Computed values

Compound & Symmetry & Case & Functional & Remark & Result & observed \\
\hline
PtMg3 & Pm-3m & - & hybrid DFT (HSE06) & - & calculated VBM–CBM gap 0.00 eV & - \\
monoclinic CuPtCo2O4 & P2/m & 1 + 1 superlattice & WC & - & average DOS within approximately ±0.4 eV of the Fermi level 0.427 states/eV per atom & - \\
CaYPd4Si2P2 & P4mm & 1 + 1 superlattice & DFT (r2SCAN) & - & heat of formation -0.98 eV atom⁻¹ & - \\
AgScS2 & I-42d & - & hybrid DFT (HSE06) & - & V/N 24.5 Å³/atom & - \\
A15 triniobium tin & Pm-3n & - & HSEsol & - & calculated VBM–CBM gap 0.00 eV & band gap = 0 eV (A15, a metal, no gap) \\
rhombohedral ZnCdSe2 & R3m & 1 + 1 superlattice & DFT (PBEsol) & - & V/N 25.2 Å³/atom & - \\
tetragonal CrNi4 & I4/m & - & DFT (r2SCAN) & doubtful: a missing or small moment may come from starting with too little spin, or none & average DOS within approximately ±0.4 eV of the Fermi level 1.286 states/eV per atom & - \\
cubic zirconium monocarbide & - & - & rev-vdW-DF2 & - & V/N 12.9 Å³/atom & volume = 12.98 Å³/atom (298 K, diffraction) \\
rhombohedral In2AlGaSe6 & R3m & 1 + 1 superlattice & HSE06+D3(BJ) & - & calculated VBM–CBM gap 1.42 eV & - \\
Ta3Ti3WIr5 & Cmmm & 2 + 2 superlattice & SevenNet-0 (machine-learned potential) & doubtful: it relaxed to a cell whose proportions differ from the given one's by over 8% & bulk modulus K 232 GPa & - \\
InGaBiAs & P-4m2 & 2 + 2 superlattice & TASK & - & average DOS within approximately ±0.4 eV of the Fermi level 0.057 states/eV per atom & - \\
orthorhombic LaCuZn2Si & Imm2 & - & DFT (r2SCAN) & - & V/N 18.2 Å³/atom & - \\